When CaCu5-type LaNi5 [P6/mmm] is calculated with PET-OMat-S (machine-learned potential), the cell volume per atom is 14.2 Å3/atom. In the lab, it shows a volume of 14.46 Å³/atom (diffraction). When Hf3W3C5 [Cm, monoclinic] is calculated with r²SCAN, the length of lattice vector a is 5.475 angstrom, the b lattice parameter is 9.467 angstrom, the c-axis lattice parameter is 5.495 angstrom, the volumetric mass density is 14.20 g/cc, the nearest-neighbor distance averaged over all atoms is 2.124 angstrom and the cell angle beta (conventional cell) is 109.6 deg. We ran GFN1-xTB (tight binding) on β-Si3N4 [P63/m, hexagonal] (at 10 GPa) and found that its electron effective mass is 1.24 m0. Experiment gives Si3N4 (amorphous) an electron mass of 0.5 m_e (film, approximate value). We ran GGA-PBEsol on Sr2CaHf3O9 [P4/mmm, tetragonal] and found that its calculated band gap is 3.70 eV. We ran HSE06@PBE on AgI [P63mc, hexagonal] (initial space group P63mc) and found that its calculated band gap is 2.40 eV. In the lab, AgI (cubic) shows a band gap of 2.8 eV. We ran optB88-vdW on Na2Cd3Te4 [P-43m] (remark: doubtful) and found that its frequency of the lowest Γ-point optical mode (negative values denote imaginary frequencies) is -327.5 cm⁻¹. We ran LDA (VWN) on NiPd [R-3m, rhombohedral] and found that its density of states N(E) averaged over approximately EF ± 0.2 eV is 1.739 states/eV per atom, its Fermi velocity averaged over the Fermi surface is 2.700 10⁵ m/s, its spin polarization P close to the Fermi level is -75.55 % and its largest on-site spin moment is 0.801 μB. When ordered Ga0.5Al0.5P [P-4m2, tetragonal] (uniaxial strain ε = +1.5% along [100]) is calculated with SevenNet-0 (machine-learned potential), the cell volume per atom is 21.0 Å3/atom.